Benchmark for Co4N (Pm-3m)

Lattice constant a. Calculations give 3.721 Å with DFT (PBE), 3.669 Å with DFT (PBEsol) and 3.705 Å with r2SCAN meta-GGA. Experiment gives 3.738 Å.